Computed values

| Formula | Symmetry | Case | Functional | Volume [A^3/atom] | expt. |
|---|---|---|---|---|---|
| MgZn2Cd3Se3Te3 | #8 | - | HSE06 | 29.6 | - |
| Ti2HgCl4 | #12 | P = 0.5 GPa | LDA | 21.9 | - |
| PtS2 | #186 | - | r2SCAN+rVV10 | 19.3 | PtS2 (P-3m1): volume = 18.26 Å³/atom (diffraction) |
| YTaAs | #139 | +1.5% (001) biaxial strain | HSE06 | 20.7 | - |
| La3YNi4 | #8 | - | PBEsol | 21.0 | - |
| VW2N3 | #155 | - | HSE06 | 9.5 | - |
| Sr2Rh | #225 | - | r2SCAN | 32.4 | - |
| ordered Zn0.5Cd0.5O | #123 | - | MACE-MPA-0 (machine-learned potential) | 12.1 | - |
| Au7Rh | #225 | - | PBEsol | 16.5 | - |
| Mn2GaBi3 | #115 | - | PBEsol | 21.5 | - |
| Zr3TaC2N2 | #166 | +3% (0001) biaxial strain | SCAN+rVV10 | 12.4 | - |
| Cs4H3F | I4/mmm | - | HSE06 | 31.2 | - |
| La2Ru4ZnGe3 | #115 | - | HSEsol | 18.0 | - |
| VW2MoSi8 | #123 | - | PET-OMat-S (machine-learned potential) | 13.5 | - |
| PtGeSTe | #12 | - | PBEsol | 20.5 | - |
| ordered WSe1.25Te0.75 | #156 | - | optB86b-vdW | 22.3 | - |